Simulation summary

| compound | symmetry | case | method | remark | result | experimental value |
|---|---|---|---|---|---|---|
| ZrZn8Ge3Si4P16(103) surface | I-4, no. 82 | - | r²SCAN | may be polar | γ_surf 1.06 J/m2 | - |
| LaCoAl4 | Pmma | - | r²SCAN | - | crystal density 4.69 g cm⁻³; E_hull (compound itself excluded from the hull) -2 meV atom⁻¹; cohesive energy of the solid 4.34 eV per atom; total density of states (TDOS) at EF 0.20 per eV per atom | density 4.61 g/cm³ (orthorhombic) |
| ZnSbBr | Cmcm, no. 63 | - | rev-vdW-DF2 | - | magnetic moment per atom 0.00 μB per atom | - |
| RbGd2CuSe4 | Cmcm | neutral Se vacancy | r2SCAN+rVV10 | - | change in total supercell magnetisation on introducing a vacancy 0.00 μB | - |
| Sc5Pt4Ge6(011) surface | Immm, no. 71 | - | r²SCAN | - | r2SCAN E_ads(CH4, molecular) -0.20 eV | - |
| GaAl2N3 | Cm | - | derived from a search for surface states (r2SCAN) | may differ on a face or cut of like energy | semilocal Eg(surface)/Eg(bulk) 72 % | - |
| baddeleyite-type NbON | - | - | DD-RSH-CAM with spin-orbit coupling | - | theoretical DD-RSH-CAM Eg(min. direct) − Eg(fundamental) 0.14 eV | - |
| UCoAl | P-62m | (11-21) surface | r²SCAN | on the UCo side of (11−21), O next to U, H to Co and U | r2SCAN dissociative adsorption energy of H2O (adjacent fragments) -2.05 eV | - |
| Ti2Ni3Si | P63/mmc | (21-30) surface | r²SCAN | - | vacuum work function 4.21 eV | - |
| CsP5(010) surface | Pmc21, no. 26 | - | r2SCAN+rVV10 | - | ionization potential 2.82 eV | - |
| Fe3Co4Si | I4/mmm, no. 139 | - | r²SCAN | 67% if the elements aren't told apart | proportion of the equilibrium particle surface occupied by the dominant facet type 41 % | - |
| Y2PSe | I41/amd, no. 141 | - | r²SCAN | - | shear modulus 58 GPa; modulus of elasticity 142 GPa | - |
| CaNi3Al2 | Cmmm | - | r²SCAN | - | incompressibility 116 GPa | - |
| LiMn2Al8 | Cm, no. 8 | - | r²SCAN | - | incompressibility 85 GPa | - |
| CuSi23O48 | C2 | - | HSE | - | theoretical bandgap energy 2.10 eV | - |
| Cu2HgSiTe3S(010) surface | Cm, no. 8 | - | r²SCAN | on (010), next to Cu | r2SCAN E_act for surface dissociation of H2 (gas-phase initial state) 0.728 eV; energy of the H2 dissociation transition state with the r2SCAN functional 0.73 eV | - |
| Sr3FeN3 | P63/m | - | r²SCAN | - | shear modulus 36 GPa; modulus of elasticity 91 GPa | - |
| Sm2PtO4 | Cmce | neutral O vacancy | r²SCAN | 4f moments left out | change in total supercell magnetisation on introducing a vacancy 0.00 μB | - |
| monoclinic Lu4Al2O9 | - | - | PBE0 | - | formation enthalpy -3.51 eV per atom | - |
| Y(SeH)2Br(100) surface | P21/m, no. 11 | - | r²SCAN | - | γ_surf 0.05 J/m2 | - |
| Mg16Cr7NbN24 | Pm, no. 6 | - | r²SCAN | the magnetic order is undecided | magnetic moment per atom 0.15 μB per atom | - |
| TiRh8(301) surface | I4/mmm, no. 139 | - | RPBE | on (301), C next to Rh and Ti, H to Rh | dissociative chemisorption energy of CH4 with fragments on neighbouring sites at the RPBE level 0.25 eV | - |
| Sr2YNbO6 | P21/c | - | r²SCAN | - | mean atomic volume 14.1 Å3/atom | volume 14.05 Å³/atom (293 K, diffraction) |
| CdAlAsSe | R3m, no. 160 | - | HSE | - | theoretical bandgap energy 1.95 eV | - |
| CeIn3(111) surface | Pm-3m, no. 221 | - | r²SCAN | - | r2SCAN E_ads(H2, molecular) -0.44 eV | - |
| Sr3GaN3 | P63/m, no. 176 | - | r2SCAN+rVV10 | - | mean atomic volume 18.9 Å3/atom | volume 19.25 Å³/atom (235 K, diffraction) |
| Bi12MnIn3O28 | P1, no. 1 | - | r2SCANh | - | crystal density 8.86 g cm⁻³; E_hull (compound itself excluded from the hull) 60 meV atom⁻¹ | - |
| Ni3RhAl4 | P4/mmm, no. 123 | - | r²SCAN | - | incompressibility 186 GPa | - |
| Ta8Pd36Ag4C | P4mm | no spin | r²SCAN | - | mean atomic volume 15.2 Å3/atom | - |
| BaYAgSe3 | Cmcm | - | r2SCAN+rVV10 | - | formation enthalpy -1.82 eV per atom | - |
| ordered Sn0.5Ge0.5O2(010) surface | Cmmm, no. 65 | - | r2SCAN+rVV10 | - | ionization potential 7.62 eV | - |
| Rb5As2Br2 | C2/m, no. 12 | - | r2SCAN+rVV10 | - | theoretical bandgap energy 0.00 eV | - |